DFT results

InN5Sc4 (space group Immm, orthorhombic) by DFT-PBEsol (remark: doubtful) => average ε∞ 10.27, n_avg (long-wavelength limit, mean over directions) 3.205
HfSiC2 (space group P63mc), +1.6% biaxial strain in the (0001) plane by DFT-r2SCAN => average ε∞ 10.60
Ag2HgI4 (space group I-4), +2.4% biaxial strain in the (001) plane by DFT-PBEsol (remark: doubtful) => average ε∞ 6.000, n_avg (long-wavelength limit, mean over directions) 2.449
GaN (gallium nitride) by PBE+D3(BJ) => average ε∞ 5.973; vs experiment: electronic permittivity 5.4 (wurtzite)
STe3Zn4 (space group P-43m, cubic), -1.6% (001) biaxial strain by DFT-PBEsol (remark: doubtful) => average ε∞ 8.579
Ga2InP3 (space group P3m1, trigonal), +0.5% (0001) biaxial strain by DFT-PBEsol (remark: doubtful) => average ε∞ 11.24, n_avg (long-wavelength limit, mean over directions) 3.353
PbCl2 (lead(II) chloride) (space group P42/mnm, tetragonal) by DFT-PBE => average ε∞ 4.024, n_avg (long-wavelength limit, mean over directions) 2.006, refractive index difference ne − no 0.047; vs experiment: PbCl2 (Pnma): electronic permittivity 4.5 (square of refractive index), refractive index 2.199 (298 K)
CdMgSe3Zn (space group P3m1, trigonal) by DFT-PBE (remark: doubtful) => average ε∞ 6.460, n_avg (long-wavelength limit, mean over directions) 2.542
niningerite (magnesium sulfide), applied [001]–[110] shear of +1.8% by DFT-PBE => average ε∞ 5.416, n_avg (long-wavelength limit, mean over directions) 2.327; vs experiment: unstrained MgS (Fm-3m): refractive index 2.271 (at 589 nm, 298 K); unstrained MgS (rock-salt, Fm-3m): electronic permittivity 5.11
O1-nickel dioxide, under biaxial strain of +1.5% in the (0001) plane, other dimensions fixed by PBE+D3(BJ) (remark: doubtful) => average ε∞ 13.55
fluorite cadmium fluoride (space group Fm-3m, cubic) by DFT-PBEsol => average ε∞ 2.901, n_avg (long-wavelength limit, mean over directions) 1.703, refractive index difference ne − no 0.000; vs experiment: electronic permittivity 2.4, refractive index 1.5726 (at 632.8 nm)
NaPF6 (sodium hexafluorophosphate) (space group Fm-3m, cubic) by DFT-PBEsol => average ε∞ 1.672, n_avg (long-wavelength limit, mean over directions) 1.293, refractive index difference ne − no 0.000